Calculated properties

Q: What does PBE+D3(BJ) give for trigonal CuGaO₂ in P3m1 (biaxially strained by +1% in the (0001) plane)?
A: The density of states within about 0.4 eV of the Fermi energy is 0.394 states/eV per atom, the spin polarization ratio near the Fermi energy is -10.53 % and the maximum spin magnetic moment on a single atom is 0.160 μ_B.

Q: What does GW (G0W0@PBE) give for bulk Janus 3R-MoSSe?
A: The calculated Eg is 1.00 eV.
Experiment gives MoSSe (P3m1) a band gap of 1.96 eV (film, 1 layer, 13 K, scanning tunnelling spectroscopy).